{"formula": "Al4Pt2GaGe", "sg": "P-6m2, #187", "xc": "PBEsol", "calculated energy band gap [eV]": 0.00}
{"formula": "ordered Hf0.5Ti2.5In", "sg": "Cmmm, #65", "xc": "r2SCAN", "calculated energy band gap [eV]": 0.00}
{"formula": "CaAg2Ge2", "sg": "I4/mmm, #139", "case": "+1% uniaxial strain along [110]", "xc": "revTPSS", "calculated energy band gap [eV]": 0.00}
{"formula": "PbO", "sg": "Pnma, #62", "experiment": "PbO (P4/nmm): band gap = 1.94 eV (300 K, optical absorption)", "xc": "HSE06", "calculated energy band gap [eV]": 2.54}
{"formula": "AlBN2", "sg": "R3m", "case": "at 6 GPa", "xc": "PBEsol", "calculated energy band gap [eV]": 2.98}
{"formula": "Ti2PtAl3", "sg": "R-3m, #166", "xc": "HSE06", "calculated energy band gap [eV]": 0.00}
{"formula": "InAl3AsBi3", "sg": "R3m, #160", "xc": "r2SCAN", "calculated energy band gap [eV]": 0.00}
{"formula": "alpha-HgS", "experiment": "band gap = 2.0 eV", "xc": "DD-r2SCANH", "calculated energy band gap [eV]": 2.35}
{"formula": "Cs2Rb2AuI2Br", "sg": "Cmmm, #65", "xc": "PBEsol", "calculated energy band gap [eV]": 3.28}
{"formula": "Ca2Co3Zn", "sg": "R-3m", "xc": "WC", "calculated energy band gap [eV]": 0.00}
{"formula": "Ir7Ga", "sg": "Fm-3m", "xc": "HSEsol", "calculated energy band gap [eV]": 0.00}
{"formula": "TiTaV2Ge2", "sg": "P4mm, #99", "xc": "SG4", "calculated energy band gap [eV]": 0.00}
{"formula": "ordered Mg0.25Zn0.75Te", "sg": "P-43m, #215", "case": "-1.5% biaxial strain in the (110) plane", "experiment": "unstrained Mg0.25Zn0.75Te (alloy, F-43m): band gap = 2.4 eV (UV-vis-NIR transmittance)", "xc": "HSE06", "calculated energy band gap [eV]": 2.31}
{"formula": "La2ZnAgGe2", "sg": "P-6m2, #187", "xc": "r2SCAN+SOC", "calculated energy band gap [eV]": 0.00}
{"formula": "Al2S2ClBr", "sg": "Cm, #8", "case": "+2.4% biaxial strain in the (010) plane, other dimensions held", "xc": "HISS", "calculated energy band gap [eV]": 5.02}
{"formula": "ordered NbS1.75Se0.25", "sg": "Cm, #8", "xc": "HISS", "calculated energy band gap [eV]": 0.00}
{"formula": "Mg2HfO4", "sg": "C2/m, #12", "case": "-2.25% biaxial strain in the (100) plane", "xc": "PBEsol", "calculated energy band gap [eV]": 3.88}
{"formula": "CsRb2Na3Sb2", "sg": "R-3m, #166", "xc": "r2SCANh", "calculated energy band gap [eV]": 1.14}
{"formula": "Ir4Cu", "sg": "I4/m, #87", "xc": "HSE06", "calculated energy band gap [eV]": 0.00}
{"formula": "Sc2AgSn", "sg": "Fm-3m", "xc": "AM05", "calculated energy band gap [eV]": 0.00}
{"formula": "MgInGa4Se8", "sg": "F-43m, #216", "xc": "HSE12s", "calculated energy band gap [eV]": 0.00}
{"formula": "NiNbAl2", "sg": "P4/mmm, #123", "xc": "OFR2", "calculated energy band gap [eV]": 0.00}
{"formula": "BaRhGeSi2", "sg": "I4mm, #107", "xc": "HSEsol", "calculated energy band gap [eV]": 0.00}
{"formula": "In2Al2AsP3", "sg": "P3m1, #156", "xc": "LAK", "calculated energy band gap [eV]": 1.63}
{"formula": "Tl3BiTe4", "sg": "I4/mmm, #139", "xc": "WC", "calculated energy band gap [eV]": 0.00}
{"formula": "TiNbSb", "sg": "I4mm, #107", "xc": "HSE06", "calculated energy band gap [eV]": 0.00}
{"formula": "AuAlS2", "sg": "I-42d, #122", "xc": "DSH", "calculated energy band gap [eV]": 2.31}
{"formula": "ordered TiSi0.5Ge0.5", "sg": "Cmmm, #65", "xc": "WC", "calculated energy band gap [eV]": 0.00}
{"formula": "AgSeO3", "sg": "P21/m", "xc": "r2SCAN", "calculated energy band gap [eV]": 1.13}
{"formula": "LiAgB2Te4", "sg": "I-4, #82", "xc": "HSE06", "calculated energy band gap [eV]": 2.07}
{"formula": "SrYPtGa", "sg": "Amm2, #38", "xc": "HSE06", "calculated energy band gap [eV]": 0.00}
{"formula": "CdInGaSe2Te2", "sg": "C2", "case": "-1.2% uniaxial strain along [001]", "xc": "HSE06", "calculated energy band gap [eV]": 1.75}